First-principles data

GGA-PBE gives SnWS₂Se₂ in P3m1, no. 156 a calculated bandgap energy of 0.00 eV. HSE06@PBE predicts that LaYSe₃ in P3m1, no. 156 (constrained to the LaYS₃ lattice) has a calculated bandgap energy of 2.11 eV. HSE06@PBE gives SI in Aea2 a calculated bandgap energy of 1.98 eV. HSE06@PBE predicts that ordered In₀.₅Ga₀.₅N in P3m1, no. 156 ((0001)-plane biaxial strain: -1%) has a calculated bandgap energy of 1.35 eV. Measurements on In0.5Ga0.5N (alloy, wurtzite, P63mc) find a band gap of 1.75 eV (film, 295 K, optical absorption). LAK predicts that Pt₃Zn in Pm3̄m, no. 221 (constrained to the Ag₃Zn lattice) has a calculated bandgap energy of 0.00 eV. HSE predicts that YScIn2N4 in Pmm2 (+1.6% uniaxial strain along [100]) has a calculated bandgap energy of 2.24 eV. r2SCAN+rVV10 predicts that 2H-CuInO2 in P63/mmc has a calculated bandgap energy of 0.48 eV. GGA-PBEsol predicts that WVGe₂Si₂ in P4mm, no. 99 has a calculated bandgap energy of 0.00 eV. revPBE gives GeSi₂ in P3m1, no. 156 a calculated bandgap energy of 0.25 eV. PBE0@PBE predicts that a nanosheet of ordered In₀.₅Ga₀.₅Se has a calculated bandgap energy of 2.91 eV. r2SCAN+D4 predicts that beta-silicon tetrabromide ((100)-plane biaxial strain: +1%) has a calculated bandgap energy of 4.65 eV. GW (G0W0 from PBE) gives sodium niobate in R3m, no. 160 ((0001)-plane biaxial strain: -0.75%) a calculated bandgap energy of 3.84 eV. Measurements on unstrained NaNbO3 (perovskite, Pbcm) find a band gap of 3.3 eV. HSE06@PBE predicts that ordered Mg₀.₅Zn₀.₅O in P3m1, no. 156 (P3m1 chemical order, 50% hetero-pairs) has a calculated bandgap energy of 3.58 eV. In experiments on Mg0.5Zn0.5O (alloy), the band gap is 4.5 eV (film, metastable solid solution). HSE03 gives ordered Hf₀.₅Ti₀.₅O₂ in P2₁/m, no. 11 a calculated bandgap energy of 4.20 eV. In experiments on Hf0.5Ti0.5O2 (orthorhombic, Pbcn), the optical gap is 3.42 eV (film, as deposited, indirect allowed transition, XPS Hf:Ti 0.48:0.52, optical absorption). GGA-PBE gives HfWO₅ in I4mm, no. 107 a calculated bandgap energy of 1.55 eV. WC gives W₂Sn₃S₅Se₅ in P3m1, no. 156 a calculated bandgap energy of 0.00 eV.